First-principles data

- ZrS3 (space group P21/m): r²SCAN+D3(BJ) lattice constant a 5.136 Å, lattice constant b 3.634 Å, lattice constant c 8.992 Å, density 3.738 g/cm³, mean distance to the nearest neighbour 2.336 Å, β of the conventional cell 97.24 ° [experiment: a = 5.134, b = 3.636, c = 9.003 Å (powder XRD, on the paper's own axes), density 3.66 g/cm³ (monoclinic, 298 K)]
- NaInW2O8 (space group P-3m1): HLE17 calculated band gap 4.69 eV
- Mn6ZnGaSn4 (space group P6/mmm): r2SCAN (remark: doubtful) volume 19.4 Å³ per atom
- PbMgCd2TeSSe2 (space group P1, #1): r2SCAN density 5.339 g/cm³, mean distance to the nearest neighbour 2.616 Å, lattice constant a 6.118 Å, lattice constant b 6.224 Å, lattice constant c 6.377 Å, mean distance from Cd to its 4 nearest neighbours 2.695 Å
- VNb2CN2 (space group I4/mmm, #139): PET-MAD-S 1.6 (machine-learned potential) energy of formation -1.01 eV per atom
- Sr3Al2As4 (space group C2/c, #15): r²SCAN+D3(BJ) volume 26.5 Å³ per atom
- Al2BiSbTe4 (space group P2/m, #10), at 3 GPa: HSE06 (remark: without LO-TO splitting) top optical phonon 270 cm⁻¹
- titanium(IV) telluride (space group P63/mmc, #194): vdW-DF2 (remark: without LO-TO splitting) top optical phonon 229 cm⁻¹